Simulation summary

Formula	Space group	Case	Functional	Remark	Result	experiment
Bi2OS2	Cmme	Sb substituting for S (4-fold site), 1 in 12	EV93	doubtful: the moment doesn't fit the electron count, so bands are partly filled on this k-mesh	calculated largest gap near E$_{F}$ 0.345 eV; calculated E$_{LUMO}$ − E$_{HOMO}$ 0.000 eV	Bi2OS2 (P4/nmm): optical gap = 0.99 eV (from a Tauc plot that assumes a direct transition, at an unstated temperature, by diffuse reflectance, on a powder)
tetragonal P$_{2}$S$_{6}$Th	P4$_{2}$/m, no. 84	(100) surface, 13.9 Å thick	GGA-PBEsol	-	work function φ 5.5 eV	-
rhombohedral AsHf$_{2}$P	R3m, no. 160	(11-20) surface, 10.9 Å thick	r2SCAN+SOC	-	calculated electronic band gap 0.0 eV	-
hexagonal cobalt(II) oxide	P6$_{3}$mc, no. 186	(10-10) surface, 9.3 Å thick	r2SCAN meta-GGA	not the ground state	largest local spin magnetic moment μ$_{spin}$ 2.618 Bohr magnetons	-
AlB2-type yttrium diboride	-	lead substitutional on yttrium (PbY), on 1 of 8 sublattice sites	r2SCAN meta-GGA	-	density of states N(E) averaged over approximately E$_{F}$ ± 0.4 eV 0.300 states/eV per atom	-
orthorhombic intermetallic HfNb$_{11}$	Cmmm, no. 65	(010) surface, 13.9 Å thick	r2SCAN meta-GGA	-	density of states N(E) averaged over approximately E$_{F}$ ± 0.2 eV 1.318 states/eV per atom	-
cubic rubidium lithium lutetium chloride Rb$_{2}$LiLuCl$_{6}$	Fm-3m, no. 225	neutral chlorine vacancy (VCl), supercell size: 40 atoms, reference: pure elements	r2SCAN meta-GGA	doubtful: it includes the strain energy of another functional's geometry	E$_{f}$ 4.8 eV	-
orthorhombic intermetallic Sc$_{5}$Co$_{2}$Au	Fmmm, no. 69	-	r2SCAN meta-GGA	-	unit-cell edge length a 9.682 Å; cell length b 9.696 Å; unit-cell edge length c 12.89 Å	-
CuAu-ordered AsGa$_{2}$Sb	-	neutral arsenic vacancy (VAs), supercell size: 32 atoms, reference: pure elements	GGA-PBEsol	-	E$_{f}$ 3.1 eV	-
orthorhombic intermetallic TaPt	Pmma, no. 51	(100) surface, 16.1 Å thick	GGA-PBEsol	-	work function φ 4.9 eV	-
orthorhombic yttrium iridium silicide YIrSi	Pnma, no. 62	(010) surface, 8.4 Å thick	HSEsol	doubtful: it includes the strain energy of another functional's geometry	E$_{surf}$ 2.0 J/m^2	-
trigonal intermetallic Hf$_{3}$Rh$_{2}$PdAl$_{3}$	P31m, no. 157	neutral hafnium antisite on the aluminum site (HfAl), supercell size: 27 atoms, reference: pure elements	HSE06 hybrid DFT	doubtful: it includes the strain energy of another functional's geometry	E$_{f}$ 1.6 eV	-